monoclinic LiAg2 [No. 10], uniaxially strained by +1% along [010] | GGA-PBE | D(E) averaged from about 0.2 eV below to about 0.2 eV above E_F: 0.253 states/eV per atom
ThAu2 [P6/mmm], at 3 GPa | WC | D(E) averaged from about 0.2 eV below to about 0.2 eV above E_F: 0.608 states/eV per atom
NbSeS, 2D slab, using the MoSeS cell parameters | GFN1-xTB (tight binding) | D(E) averaged from about 0.2 eV below to about 0.2 eV above E_F: 1.550 states/eV per atom
Ge2PbC3 [P3m1] | LDA | D(E) averaged from about 0.2 eV below to about 0.2 eV above E_F: 0.166 states/eV per atom
BePbAs2 [R3m], -1.2% uniaxial strain along [11-20] | GGA-PBE | D(E) averaged from about 0.2 eV below to about 0.2 eV above E_F: 0.124 states/eV per atom | E_strain: 0.928 meV per atom | σ_uniaxial (tensile > 0): -0.974 GPa
hexagonal Pd6ZnBBi [No. 174] | r²SCAN | D(E) averaged from about 0.2 eV below to about 0.2 eV above E_F: 0.427 states/eV per atom
TiNbSi4 [I4/mmm] | WC | D(E) averaged from about 0.2 eV below to about 0.2 eV above E_F: 0.644 states/eV per atom
FeNiN [P4/mmm], +1.5% biaxial strain in the (001) plane, other dimensions held | r²SCAN | D(E) averaged from about 0.2 eV below to about 0.2 eV above E_F: 0.606 states/eV per atom | average v_F: 3.006 10⁵ m/s | spin polarization P close to the Fermi level: -16.94 % | highest spin magnetic moment among all atomic sites: 2.940 μB
tetragonal TiWRuCu [No. 99], using the TiWAgCu cell parameters | LDA (VWN) | D(E) averaged from about 0.2 eV below to about 0.2 eV above E_F: 0.735 states/eV per atom | average v_F: 3.166 10⁵ m/s
hexagonal Ba2CuSe3 [No. 174] | SCAN | D(E) averaged from about 0.2 eV below to about 0.2 eV above E_F: 0.994 states/eV per atom
rhombohedral In2Ga2N3As [No. 160] | LAK | D(E) averaged from about 0.2 eV below to about 0.2 eV above E_F: 0.150 states/eV per atom
NbReB [Fmmm], +3% uniaxial strain along [001] | r²SCAN | D(E) averaged from about 0.2 eV below to about 0.2 eV above E_F: 0.647 states/eV per atom
hexagonal Hf2P [No. 189], (0001) biaxial strain, ε = +3% | MS2 | D(E) averaged from about 0.2 eV below to about 0.2 eV above E_F: 0.880 states/eV per atom
hexagonal Al2NI [No. 187], using the Ga2NI cell parameters | SCAN | D(E) averaged from about 0.2 eV below to about 0.2 eV above E_F: 0.169 states/eV per atom
hexagonal magnesium diboride | LDA | D(E) averaged from about 0.2 eV below to about 0.2 eV above E_F: 0.230 states/eV per atom | average v_F: 8.483 10⁵ m/s | Hill shear modulus: 130.2 GPa | polycrystalline Young's modulus (Hill): 307.5 GPa | C11: 457.7 GPa | C12: 67.77 GPa [measured: shear modulus 115.3 GPa (ceramic, resonant ultrasound spectroscopy), Young's modulus 272.5 GPa (ceramic, resonant ultrasound spectroscopy)]
Ba2TiTaO6 [P4/mmm] | LDA | D(E) averaged from about 0.2 eV below to about 0.2 eV above E_F: 0.226 states/eV per atom
trigonal Ga2NP [No. 156], uniaxially strained by +2.4% along [0001] | LDA | D(E) averaged from about 0.2 eV below to about 0.2 eV above E_F: 0.095 states/eV per atom | E_strain: 6.216 meV per atom | σ_uniaxial (tensile > 0): 5.409 GPa
hexagonal ZrMoN2 [No. 187] | GGA-PBEsol | D(E) averaged from about 0.2 eV below to about 0.2 eV above E_F: 0.431 states/eV per atom | average v_F: 4.551 10⁵ m/s
CuPt-ordered In2AsSb, (10-10) biaxial strain, ε = -1.5% | GGA-PBEsol (remark: doubtful) | D(E) averaged from about 0.2 eV below to about 0.2 eV above E_F: 0.035 states/eV per atom
LiMgAgSn [F-43m] | optB88-vdW | D(E) averaged from about 0.2 eV below to about 0.2 eV above E_F: 0.200 states/eV per atom | average v_F: 9.264 10⁵ m/s | Hill shear modulus: 13.41 GPa | polycrystalline Young's modulus (Hill): 37.14 GPa | C11: 55.31 GPa | C12: 53.26 GPa
cubic indium [No. 221] | GGA-PBEsol | D(E) averaged from about 0.2 eV below to about 0.2 eV above E_F: 0.533 states/eV per atom
orthorhombic CdAgCu [No. 74] | rev-vdW-DF2 | D(E) averaged from about 0.2 eV below to about 0.2 eV above E_F: 0.337 states/eV per atom
ReSeTe, 2D slab | WC | D(E) averaged from about 0.2 eV below to about 0.2 eV above E_F: 0.768 states/eV per atom
orthorhombic Hf3TiC4 [No. 65] | GGA-PBEsol | D(E) averaged from about 0.2 eV below to about 0.2 eV above E_F: 0.148 states/eV per atom